Computed values

Experiment gives unstrained InAs (F-43m) a volume of 27.79 Å³/atom (diffraction).
Q: What does DFT (LDA) give for wurtzite InAs (space group P63mc) (-1.5% biaxial strain in the (0001) plane)?
A: The volume is 27 Å³/atom.

When unstrained PbO (P4/nmm) is measured, the volume is 19.83 Å³/atom (295 K, diffraction).
Task: estimate the DFT-r2SCAN result for PbO (space group #44) (ε_biax = +0.8% in the (001) plane).
Answer: volume 20 Å³/atom

Task: estimate the r2SCAN+D3(BJ) result for Ti3S3SeTe2 (space group P31m).
Answer: volume 22 Å³/atom

Task: estimate the DFT-PBEsol result for InSc2N3 (space group #12).
Answer: volume 12 Å³/atom

Q: What does DFT-r2SCAN give for ScInSe2 (space group R-3m)?
A: The volume is 26 Å³/atom.

Q: What does MACE-MPA-0 (machine-learned potential) give for WSnO5 (space group #38)?
A: The volume is 14 Å³/atom.

Task: estimate the r2SCAN+rVV10 result for InNiBa (space group #187).
Answer: volume 28 Å³/atom

Task: estimate the PET-MAD-S 1.6 (machine-learned potential) result for Hf2WAu (space group Cmmm).
Answer: volume 19 Å³/atom

Measurements on CdSe (P63mc) find a volume of 28.05 Å³/atom (diffraction).
Q: What does PBEsol+D3 give for wurtzite CdSe (space group P63mc)?
A: The volume is 27 Å³/atom.

Q: What does MACE-MPA-0 (machine-learned potential) give for CuRb2Br3Cl (space group #38) (remark: not the ground state)?
A: The volume is 39 Å³/atom.

Q: What does DFT-r2SCAN give for Al2CaS4 (space group #66)?
A: The volume is 22 Å³/atom.

Q: What does r2SCAN+D3(BJ)-ATM give for Na7LiS4 (space group Pm)?
A: The volume is 20 Å³/atom.